Calculated properties

| Crystal | Symmetry | Case | Functional | Enthalpy of formation [eV/atom] | experiment |
|---|---|---|---|---|---|
| ZnLa₂O₄ | Pnma | - | r²SCAN | -3.07 | - |
| SnInLiSe₄ | I4̄ | - | r²SCAN+rVV10 | -0.75 | - |
| Mn₃Se₄O₁₂ | P1̄ | - | r²SCAN+U+rVV10 | -1.29 | - |
| zinc-blende CdSe | F-43m | - | GGA-PBEsol | -0.57 | CdSe (α, P63mc): formation enthalpy = -136.4 kJ/mol (298.15 K, emf) |
| TiCa₄N₄ | P1̄ | - | HSE | -1.17 | - |
| Bi₃Pt₂Se | P3̄m1 | - | r²SCAN+rVV10 | -0.29 | - |
| Co5Ni7 | P4/mmm | - | r²SCAN | 0.00 | - |
| Al₂GaP₃ | Cc | - | HSE | -0.66 | - |
| CuSbF₆ | Fm3̄m | - | HSE | -2.11 | - |
| Ti₈C₃N | R3̄m | - | r²SCAN | -0.92 | - |
| BeK₂Se₂ | Ibam | - | r²SCAN | -1.24 | - |
| GaAg₇K₂₄F₄₈ | P1̄ | - | r²SCAN | -2.44 | - |
| kesterite SnCdCu₂Se₄ | I4̄ | - | r²SCAN+rVV10 | -0.43 | - |
| BaTa2O6 | Fm-3m | - | HSE | -3.04 | - |
| BiLaOS₂ | P4/nmm | - | rev-vdW-DF2 | -1.87 | - |
| Y₃HfP₄O₁₆ | P1 | - | r²SCAN | -3.11 | - |
| B33 HfNi | Cmcm | - | r²SCAN | -0.50 | formation enthalpy = -96.7 kJ/mol (by direct synthesis calorimetry) |
| CdSr₃O | Pm3̄m | treated as non-magnetic | r²SCAN | -1.29 | - |
| Al₃Y₂Si₄ | Cmce | - | r²SCAN | -0.38 | - |
| Al₁₆Cu₁₆TeSe₁₆S₁₅ | C2 | - | r²SCANh | -0.89 | - |
| SrYSi4N7 | P63mc | - | HSE | -1.35 | - |
| TiK₂Si₃O₉ | R3 | - | r²SCAN | -2.96 | TiK2Si3O9 (wadeite, P63/m): formation enthalpy = -4395.1 kJ/mol (298 K, drop-solution calorimetry) |
| Sc₃₂CSe₈S₂₄ | Fmm2 | treated as non-magnetic | r²SCAN | -1.96 | - |
| InNi₆Te₂ | I4mm | - | r²SCAN | -0.11 | - |